Computed values

| crystal | symmetry | system | method | remark | result | experiment |
|---|---|---|---|---|---|---|
| Tl$_{2}$SiSe$_{3}$ | P$\bar{1}$, triclinic | -2.4% biaxial strain in (001), no Poisson relaxation | PBEsol | without LO-TO splitting | highest optical phonon frequency at Γ 448 cm-1 | - |
| InAl$_{4}$As$_{3}$Bi$_{2}$ | Imm2, orthorhombic | - | LAK | - | electron effective mass m* 0.06 m_e | - |
| Hf$_{2}$VAu | P4/mmm, tetragonal | - | PBEsol | - | incompressibility 149 GPa | - |
| monoclinic Li2ZnGeS2Se2 | C2 | - | r2SCAN | - | ρ 3.650 g/cm³; ⟨d$_{NN}$⟩ 2.325 angstrom; a 12.76 angstrom; unit-cell parameter b 5.425 angstrom; c-axis length 5.405 angstrom; interaxial angle β in the conventional cell 114.6 degrees | - |
| wurtzite indium monoarsenide | - | uniaxial [0001] strain of -0.8% | GW (G0W0@HSE06) | - | computed bandgap 0.59 eV | InAs (wurtzite, P63mc): band gap 0.44 eV (nanostructure, 300 K, polarized photocurrent spectroscopy) |
| BiSeCl (bismuth selenide chloride) | P6$_{3}$mc, hexagonal | constrained to the BiSeBr lattice | rVV10 | without LO-TO splitting | highest optical phonon frequency at Γ 195 cm-1 | - |
| AuCu | P$\bar{6}$m2, hexagonal | - | r2SCAN | - | electrical resistivity at 300 K 5.0 μΩ-cm | AuCu (Fm-3m): resistivity 14 μΩ cm (atomically disordered) |
| TeSeO6 | Pnn2 | - | r2SCAN | - | cell volume per atom 11.6 Å³ per atom | - |
| CaLu$_{2}$SbN | P4/mmm, tetragonal | - | HISS+SOC | - | mean density of states in a window of roughly ±0.2 eV centred on E$_{F}$ 0.631 states/eV per atom | - |
| HfWCu$_{4}$ | F$\bar{4}$3m, cubic | - | PBEsol | - | wavenumber of the lowest-lying optical phonon at the Brillouin zone centre (negative if imaginary) 101.8 cm-1 | - |
| IrAgCu$_{2}$ | P4/mmm, tetragonal | under 2.5 GPa | r2SCAN | - | wavenumber of the lowest-lying optical phonon at the Brillouin zone centre (negative if imaginary) 90.00 cm-1 | - |
| L21 TiCu$_{2}$Al | - | +2% biaxial strain in (110), no Poisson relaxation | r2SCAN | without LO-TO splitting | highest optical phonon frequency at Γ 288 cm-1 | - |
| Si$_{3}$Ge$_{2}$Sn | I$\bar{4}$m2, tetragonal | uniaxial [001] strain of +1.2% | OFR2 | - | cell volume per atom 22.9 Å³ per atom | - |
| Ir$_{2}$PtNi | I$\bar{4}$m2, tetragonal | (001) biaxial strain, ε = +0.75% | PBEsol | - | mean density of states in a window of roughly ±0.2 eV centred on E$_{F}$ 1.172 states/eV per atom; average v$_{F}$ 3.388 10⁵ m/s; elastic strain energy 2.392 meV atom⁻¹; average in-plane stress (σ$_{xx}$ + σ$_{yy}$)/2 (tensile > 0) 3.642 GPa | - |
| ScS (scandium monosulphide) | P$\bar{6}$m2, hexagonal | - | MACE-MPA-0 (machine-learned potential) | - | cell volume per atom 18.1 Å³ per atom | ScS (Fm-3m): volume 17.23 Å³/atom (diffraction) |
| ZrCuInAl | Pmmm | - | HSE06 | - | cell volume per atom 17.9 Å³ per atom | - |
| HfTiBS | P63mc | - | r2SCAN | - | E$_{form}$ -1.28 eV atom⁻¹ | - |
| Mg2CdZnS4 | P-4m2 | - | r2SCAN | - | E$_{form}$ -1.28 eV atom⁻¹ | - |
| Li2CdSiSe2STe | Cm | - | DD-r2SCANH | - | computed direct band gap 3.328 eV | - |
| CoNi3In4 | Im-3m | - | MACE-MPA-0 (machine-learned potential) | - | incompressibility 121 GPa | - |
| Y$_{3}$Sc$_{2}$Al$_{2}$N$_{7}$ | R$\bar{3}$m, rhombohedral | - | PET-MAD-S 1.6 (machine-learned potential) | - | wavenumber of the lowest-lying optical phonon at the Brillouin zone centre (negative if imaginary) 77.96 cm-1 | - |
| o-hafnium dioxide | Pca2$_{1}$, orthorhombic | - | r2SCAN | - | wavenumber of the lowest-lying optical phonon at the Brillouin zone centre (negative if imaginary) 124.5 cm-1; lattice thermal conductivity (κ$_{xx}$ + κ$_{yy}$ + κ$_{zz}$)/3 at 300 K 11.26 W/m·K; directionally averaged lattice thermal conductivity at 300 K without isotope scattering 11.29 W/m·K | HfO2 (monoclinic, P21/c): thermal conductivity 1.14 W/(m K) |
| CdMg$_{3}$S$_{2}$Te$_{2}$ | Pm, monoclinic | (001) biaxial strain, ε = +1.5% | HISS | - | computed direct band gap 2.264 eV | - |
| BaCaIrGa | R3m, rhombohedral | - | r2SCAN+SOC | - | E$_{form}$ -0.48 eV atom⁻¹ | - |